At the HISS level, AlB2P2Sb [#156] shows a computed E_gap of 1.27 eV.

At the PBE0-1/3 level, ordered ZnSe0.2Te0.8 [#82] shows a computed E_gap of 3.35 eV.

According to rSCAN, ordered Mg0.25Zn0.75Te [#215] has a computed E_gap of 1.84 eV. In experiments on Mg0.25Zn0.75Te (alloy, F-43m), the band gap is 2.4 eV (UV-vis-NIR transmittance).

At the HSE06 hybrid DFT level, Hf2AlSi2 [Immm] (+1.6% biaxial strain in the (010) plane, other dimensions held) shows a computed E_gap of 0.00 eV.

According to MS0, NiO (nickelous oxide) [#166] (uniaxial strain ∥ [11-20]: -2.25%) has a computed E_gap of 2.63 eV. When unstrained NiO (R-3m) is measured, the band gap is 4.0 eV (powder, O K-edge x-ray emission and absorption).

According to mBJ, BaRhPO6 [P312] has a computed E_gap of 0.82 eV.

At the HSE06 hybrid DFT level, CsO (caesium peroxide) [#64] (uniaxial ε_[010] = +2.25%, ε_⊥ = 0) shows a computed E_gap of 3.20 eV.

At the DFT-LDA level, Y2HfP3 [I4/mmm] shows a computed E_gap of 0.00 eV.

According to HSE06 hybrid DFT, the Pd-Ni-Sn compound Pd2NiSn [#225] (using the Pd2AgSn cell parameters) has a computed E_gap of 0.00 eV.

According to PBEsol+DMFT, Ni2Ga2Ge (nickel gallium germanide) [#12] has a computed E_gap of 0.00 eV.

At the r2SCAN+D3(BJ)-ATM level, the Ca-Mg-Zn-Al compound CaMgZn2Al [#119] (-1.5% biaxial strain parallel to (001)) shows a computed E_gap of 0.00 eV.

According to HISS, the Au-Sn compound AuSn [#11] has a computed E_gap of 0.00 eV. Experimentally, AuSn (B8_1, P63/mmc) has a band gap of 0 eV (a metal, no gap).

According to GW (G₀W₀@PBEsol), Ca6S5Se [C2/m] (-3% uniaxial strain along [100]) has a computed E_gap of 3.73 eV.

According to MS2, MgTiGa2 [P4/mmm] (+1.6% uniaxial strain along [001], other dimensions held) has a computed E_gap of 0.00 eV.

At the HISS level, ScMoSnN (scandium molybdenum tin nitride) [#187] shows a computed E_gap of 0.00 eV.

According to HSE06 hybrid DFT, AlAs (aluminium arsenide) (-1% biaxial strain parallel to (111)) has a computed E_gap of 2.05 eV. In experiments on unstrained AlAs (cubic, F-43m), the band gap is 2.16 eV (indirect).